Ca2ZnNAs [P21/m, monoclinic], (010) surface, 5.7 Å thin film / r2SCAN meta-GGA / ionization energy: 3.9 eV
CdPbAsP [Cc, monoclinic], (010) surface, 8.6 Å thin film / DFT (PBEsol) / ionization energy: 5.0 eV
GaAlSe3 [Cmc21], sheet, 1 layer / HSE06+D3 / ionization energy: 6.7 eV
K2CaBr4 [C2/m], (100) surface, 6.1 Å film / GAM / ionization energy: 5.8 eV
In5N2PAs2 [Imm2, orthorhombic], (100) surface, 3.9 Å thin film / HSE06 hybrid DFT / ionization energy: 5.8 eV
GaAlNAs [Pmn21, orthorhombic], (110) surface, 12.6 Å thin film / HSE06 hybrid DFT / ionization energy: 5.8 eV
Pb2CdSSe2 [I4mm, tetragonal], (100) surface, 8.4 Å thin film / r2SCAN+SOC / ionization energy: 5.1 eV
Ba2SeTe [P4/mmm, tetragonal], (110) surface, 16.9 Å thin film / optB86b-vdW / ionization energy: 4.5 eV
Au2BrI [P42cm, tetragonal], isolated sheet, 4L / HSE06+D3(BJ) (remark: doubtful) / ionization energy: 3.9 eV
1T-Li2NiO2, (0001) surface, 14.8 Å thin film / LDA+U+SOC / ionization energy: 3.6 eV
Ga2Al3P5 [R3m, rhombohedral], (11-20) surface, 7.7 Å thin film / r2SCAN-L / ionization energy: 5.7 eV
HgZn2SSe2 [Cm, monoclinic], (010) surface, 4.0 Å thin film / HISS / ionization energy: 6.6 eV
K2TeSe3 [P21/c, monoclinic], (001) surface, 12.5 Å thin film / r2SCAN meta-GGA / ionization energy: 5.5 eV
Y3Sc2InN6 [Cmmm], (010) surface, 7.1 Å film / HSEsol / ionization energy: 3.9 eV
SrInAlGe2 [P3m1, trigonal], (11-20) surface, 8.7 Å thin film / r2SCAN meta-GGA / ionization energy: 3.7 eV
Na2AgPO4 [I-42m, tetragonal], (100) surface, 12.1 Å thin film / BLYP / ionization energy: 4.3 eV
WTe2 (tungsten ditelluride) [P-6m2, hexagonal], isolated sheet, 3L / GAM / ionization energy: 4.4 eV
Al4N2PAs [P3m1, trigonal], (11-20) surface, 7.0 Å thin film / DFT-LDA / ionization energy: 5.2 eV
alpha-PbO2-type titanium dioxide, (110) surface, 7.0 Å thin film / vdW-DF-C09 / ionization energy: 7.4 eV; vs experiment: TiO2 (P42/mnm): ionisation energy = 8 eV ((110) face)
SnGeO3 [R-3, rhombohedral], isolated sheet, 1-layer slab / MS-B86bl / ionization energy: 5.6 eV
Ge2AlTaO6 [R3, rhombohedral], isolated sheet, 2L / mTASK (remark: doubtful) / ionization energy: 5.9 eV
ScBiSb2Se6 [Cm, monoclinic], isolated sheet, 2L / DFT-LDA (remark: doubtful) / ionization energy: 5.1 eV
Ga2SnTe [I-42d, tetragonal], (110) surface, 13.1 Å thin film / HISS+SOC / ionization energy: 4.9 eV
M-yttrium tantalate [C2/c, monoclinic], (110) surface, 9.5 Å thin film / HSEsol / ionization energy: 6.3 eV
BeP2 (beryllium diphosphide) [P21/c, monoclinic], (001) surface, 10.3 Å thin film / r2SCAN+D3(BJ)-ATM / ionization energy: 5.4 eV
CdSn3Se4 [R-3m, rhombohedral], (10-10) surface, 4.8 Å thin film / r2SCAN meta-GGA / ionization energy: 4.6 eV
InGa3Al2N6 [C2, monoclinic], (100) surface, 14.4 Å thin film / DFT (PBEsol) / ionization energy: 5.8 eV
Sb4SeTe5, neutral Te vacancy (site 2 of 3) in a sheet, 20-atom cell / HSE06@PBE (remark: doubtful) / ionization energy: 4.6 eV
Na2CrO4 (sodium chromate) [I-42m, tetragonal], (100) surface, 5.5 Å thin film / r2SCAN+rVV10 / ionization energy: 6.6 eV
SrTl2O2 [R-3m, rhombohedral], isolated sheet, 3L / r2SCAN+D3(BJ) / ionization energy: 5.2 eV
Ba2ThS6 [P42/nmc, tetragonal], (100) surface, 5.5 Å thin film / DFT (PBEsol) / ionization energy: 4.6 eV
Fr2Tl3I5 [C2/m, monoclinic], (010) surface, 10.1 Å thin film / DFT (PBEsol) / ionization energy: 4.7 eV